Calculated properties

Formula	Symmetry	Case	experimental value	Method	Remark	Result
ZnHgO₂	No. 166	-	-	r²SCAN	doubtful	directional harmonic mean hole mass ⟨1/m_h*⟩⁻¹ 1.264 m0
Al₁₀Pt₂WMoNb₂	No. 42	at 2.5 GPa	-	r²SCAN	-	DOS within ~0.4 eV of E_F 0.410 states/eV per atom
V₂Se	No. 129	+2.4% [001] uniaxial strain	-	LDA	-	DOS within ~0.2 eV of E_F 0.868 states/eV per atom
SnZrCa₂PN₃	No. 6	-	-	GGA-PBEsol	-	enthalpy of formation -0.9 eV per atom
ZrBi₂Ag₂O₄Se₂	No. 139	-	-	rev-vdW-DF2	-	directional harmonic mean hole mass ⟨1/m_h*⟩⁻¹ 0.581 m0
Ni₄PdPt₂	No. 160	FM spin arrangement	-	BEEF-vdW	-	calculated band gap E_g 0.0 eV
Fe2AlGe	Fmm2	spins alternating (001) planes	-	GGA-PBEsol	doubtful	magnetic moment per atom 0.0 μB per atom
MnGeO2	Cmc21	+1% biaxial strain in the (010) plane	-	r2SCAN+rVV10	-	directional harmonic mean hole mass ⟨1/m_h*⟩⁻¹ 1.727 m0; largest atomic spin magnetic moment 4.383 μB; energy difference ΔE with respect to the unstrained lattice 1.025 meV/atom; half-trace of the in-plane stress tensor (compression negative) 1.360 GPa
Al₃Ga₃Sb₂PAs₃	No. 8	-	-	r²SCAN	-	mean atomic volume 24 Å3/atom
ZrGeO₄	No. 14	-	-	HSEsol	-	calculated lowest direct band-gap energy E_dir 4.217 eV
CoCrCaC₂	No. 119	-	-	GGA-PBEsol	-	calculated band gap E_g 0.0 eV
MgLa2CoC	P4/mmm	-	-	r²SCAN	-	enthalpy of formation -0.1 eV per atom
NaCl-type USb	-	-	volume 29.66 Å³/atom (diffraction)	GGA-PBEsol	-	mean atomic volume 28 Å3/atom
CdPtSn	F-43m	-	-	r²SCAN	-	crystallographic density D_x 10.87 g/cm³; mean nearest-neighbour distance 2.765 Å; unit-cell edge length a 6.387 Å; ⟨d_NN⟩ (Cd site, 4-fold coordination) 2.765 Å
Al₄SnFe₅	No. 123	-	-	SevenNet-l3i5 (machine-learned potential)	without LO-TO splitting	highest phonon wavenumber at q = 0 (without LO–TO splitting) 333 cm^-1
SnCoIrMn	No. 216	-	-	r²SCAN	-	mean atomic volume 15 Å3/atom
Zr2Co2Li	Immm	-2% uniaxial strain along [010]	-	GGA-PBEsol	doubtful: the average over energy may be far from the value at the Fermi level itself, and can even change the other way	DOS within ~0.2 eV of E_F 0.812 states/eV per atom
CrAsS₄	-	2D sheet, using the CrPS₄ cell parameters	-	HSE	-	calculated band gap E_g 1.4 eV
Mg₅Eu	No. 12	-	-	HSE12s	-	calculated band gap E_g 0.0 eV
MgZn5SiO8	Immm	-	-	HSE06+BSE	-	reflectance at 589 nm 10.93 %; refractive index at a wavelength of 589 nm 1.988
MnCo4Pt	P2/m	-	-	r²SCAN	-	magnetic moment per atom 1.9 μB per atom
Bi₂SnZr₆	No. 189	-	-	HSE	-	enthalpy of formation -0.5 eV per atom
C₈H₈OS₂	No. 2	-	volume 10.56 Å³/atom (123 K, diffraction)	HSE06+D3	-	mean atomic volume 11 Å3/atom
monoclinic NbTe2	C2/m	+3% biaxial strain in the (010) plane	unstrained NbTe2 (C2/m): band gap 0 eV (a metal, no gap)	WC	-	calculated band gap E_g 0.0 eV